Computed values

Ti3MoSi3Ge (No. 6), ε_biax = -1.5% in the (001) plane / DFT (PBE) / computed band-gap energy 0.00 eV
ordered Sn0.25Ge0.25Si0.5O2 (No. 5), [100] axis strained uniaxially by +1.6% / GW (G₀W₀@PBE) / computed band-gap energy 6.29 eV
CrTi4NbN6 (No. 164), [0001] axis strained uniaxially by -1% / DFT (PBEsol) / computed band-gap energy 0.00 eV
K2CdSe2O6 (R-3m), on the lattice of Rb2CdSe2O6 / HSE06@PBE / computed band-gap energy 5.25 eV; vs experiment: unstrained K2CdSe2O6 (R-3m): band gap 4.77 eV (powder, UV-vis diffuse reflectance)
ScInAl4N6 (No. 8), ε_biax = +3% in the (001) plane / DFT (PBE) / computed band-gap energy 2.28 eV
ordered Mg0.2Cd0.8S0.8Se0.2 (No. 160) / DFT (PBEsol) / computed band-gap energy 0.83 eV
ordered AlTe0.5Se0.25S0.25 (No. 156) / HSE06@PBE / computed band-gap energy 1.52 eV
rock-salt KF, ε_biax = +2.4% in the (111) plane / PBE0 / computed band-gap energy 8.58 eV; vs experiment: unstrained KF (NaCl structure, Fm-3m): band gap 11.0 eV (approximate value)
B5P3As2 (R3m), -3% uniaxial strain along [0001] / DFT (PBEsol) / computed band-gap energy 0.81 eV
Sr2Ti2Sb2OF2 (No. 139) / RPBE / computed band-gap energy 0.00 eV
HfNb4C2N3 (No. 160), ε_biax = -0.8% in the (0001) plane / DFT (PBEsol) / computed band-gap energy 0.00 eV
ordered W0.5Mo0.5S1.5Se0.5 (No. 156), ε_biax = +1% in the (0001) plane / PBE0@PBE / computed band-gap energy 1.85 eV
Y2In3BP6 (No. 8) / HSE06@PBE / computed band-gap energy 0.92 eV
YLuTa2O8 (No. 5), ε_biax = +2.4% in the (001) plane / DFT (PBE) / computed band-gap energy 4.14 eV
ordered LiTa0.5Nb0.5O3 (No. 148) / SCAN / computed band-gap energy 3.28 eV
ordered Mg0.25Zn0.75Se0.5Te0.5 (No. 156), ε_biax = +1.6% in the (0001) plane / hybrid DFT (HSE06) / computed band-gap energy 1.71 eV